Calculated properties

When O5RaSr4 (#12) is calculated with DFT (r2SCAN), the orientationally averaged effective hole mass (harmonic average) is 1.962 m_0. When AgGeRhS4 (#74) is calculated with DFT (r2SCAN), the effective mass of electrons is 0.48 m_0. When Pt6SnTi (#123) is calculated with DFT (r2SCAN), the B0 is 234 GPa. We ran HSE06+D3 on H2O6P2Zr (#164) (ε_biax = -1.6% in the (0001) plane) and found that its a is 5.356 Å, its cell length c is 5.658 Å, its volumetric mass density is 2.967 g/cm3, its average nearest-neighbor distance ⟨dNN⟩ is 1.516 Å, its shortest P nearest-neighbour distance is 1.391 Å and its longest P–neighbour distance in the first coordination sphere is 1.510 Å. In experiments on unstrained H2O6P2Zr (P-3m1), a = 5.418, c = 5.579 Å (diffraction). When Fe2N3NaSr2 (#9) is calculated with DFT (r2SCAN), the effective mass of electrons is 1.41 m_0. We ran HSE06+D3 on C6H3Cl3 (#15) (pressurized to 3 GPa) and found that its volume is 12.5 A^3/atom. When 1T-NbTe2 (uniaxial strain ε = -2.4% along [11-20]) is calculated with HSE06+D3(BJ), the volume is 23.8 A^3/atom. When unstrained NbTe2 (C2/m) is measured, the volume is 26.20 Å³/atom (diffraction). When Cu6Pt (#148) (at the lattice parameters of NiCu6) is calculated with PET-OMat-S (machine-learned potential), the C44 is 52.61 GPa, the isotropic Poisson ratio (VRH) is 0.370, the vL (polycrystal) is 5.081 km s⁻¹, the isotropic aggregate VS is 2.305 km s⁻¹ and the Debye temperature ΘD from the average sound velocity is 341.7 K.